compound; space group; system; theory; remark; V/N [A^3/atom]; experiment
Cu3Au-type HfIr3; -; -; rSCAN; -; 15.3; volume 15.13 Å³/atom (diffraction)
scandium lead tantalum oxide ScPb2TaO6; P4/mmm; external pressure of 16 GPa; revTPSS; -; 12.4; -
cobalt palladium silicide Co2PdSi2; P4/mbm; -; r2SCAN meta-GGA; -; 11.5; -
perfluoropentacene (C22F14); C2/m; -; HSE06+D3; -; 12.7; volume 12.50 Å³/atom (diffraction)
Fe-Co-Ga compound FeCo2Ga3; P4/mmm; -; vdW-DF2; doubtful: the cell isn't fully relaxed; 13.0; -
Cu2SiTe3; Cc; -; PET-OMat-S+D3(BJ) (machine-learned potential); -; 25.3; -
InSb; Cmcm; at 4 GPa; r2SCAN meta-GGA; -; 26.2; InSb (F-43m) at ambient pressure: volume 34.12 Å³/atom (diffraction)
C22H19NOSe; P1; -; HSE06+D3(BJ); -; 10.1; volume 10.32 Å³/atom (100 K, diffraction)
TaSn2; Fddd; -; r2SCAN meta-GGA; -; 22.4; volume 22.04 Å³/atom (diffraction)
La-Zn-In compound LaZn2In; Pmma; -; r2SCAN meta-GGA; -; 22.3; -
uranium palladium carbide U2PdC2; I4/mmm; -; GGA-PBEsol; -; 15.0; -
Ga3Al2P4Sb; R3m; under biaxial strain of -2.25% in the (11-20) plane; SevenNet-0 (machine-learned potential); -; 21.7; -
Sr-Ga-Bi compound Sr2Ga2Bi; Cmmm; -; HSEsol+SOC; -; 28.6; -
barium stannate (BaSnO3); R-3; external pressure of 5 GPa; r2SCAN meta-GGA; -; 15.5; BaSnO3 (Pm-3m) at ambient pressure: volume 13.87 Å³/atom (diffraction)
Ag2ZnSiS4; Pc; +1% uniaxial strain parallel to [001]; GGA-PBEsol; -; 20.2; -
Cs2NiTeO6; P-3m1; at 8 GPa; r2SCAN meta-GGA; -; 15.6; -
Ti-V-Pt compound TiVPt14; Imm2; -; GGA-PBEsol; -; 14.9; -
C2H6Hg2O6S2; C2/c; external pressure of 6 GPa; r2SCAN+D3(BJ); -; 10.3; -
Ba4Zn6TlCdSn8; I-42m; -; PET-OMat-S (machine-learned potential); -; 27.8; -
Ni-Pt-Pd-Al compound Ni3PtPd3Al; C2/c; -; r2SCAN meta-GGA; doubtful; 13.2; -
magnesium tantalate (MgTa2O6); P42/mnm; under biaxial strain of -4.5% in the (001) plane; MACE-MPA-0 (machine-learned potential); -; 11.1; unstrained MgTa2O6 (P42/mnm): volume 11.38 Å³/atom (diffraction)
C6H5IN2; P-1; -; r2SCAN+D3(BJ); -; 13.2; -
InTe; Pm-3m; at 6 GPa; r2SCAN meta-GGA; -; 25.8; InTe (Fm-3m) at ambient pressure: volume 29.22 Å³/atom (diffraction)
vanadium tungsten oxide VWO4; Pmn21; -; r2SCAN meta-GGA; doubtful; 11.5; -
lanthanum silver antimonide LaAgSb; P63/mmc; -; r2SCAN meta-GGA; -; 27.4; -
Hf-Ni-Au compound Hf2Ni2Au; P4/mbm; -; GGA-PBEsol; -; 15.6; -
C2HgN2O2; C2/m; -; r2SCAN+D4; -; 14.7; -
cesium lithium osmium oxide CsLiOsO4; I-4; -; vdW-DF3-opt1; -; 20.4; -
cadmium mercury zinc telluride CdHg2ZnTe4; I-4; under biaxial strain of -0.8% in the (001) plane; SevenNet-l3i5 (machine-learned potential); -; 34.6; -
strontium calcium niobium oxide SrCaNb2O6; Pmn21; +0.75% uniaxial strain parallel to [010]; GGA-PBEsol; -; 12.5; -
Li4SnSiS6; P1; +1.5% uniaxial strain parallel to [100]; PET-OMAD-S (machine-learned potential); -; 20.5; -
Ru-Co-Cu compound RuCo4Cu3; Pmmm; -; GGA-PBEsol; -; 11.2; -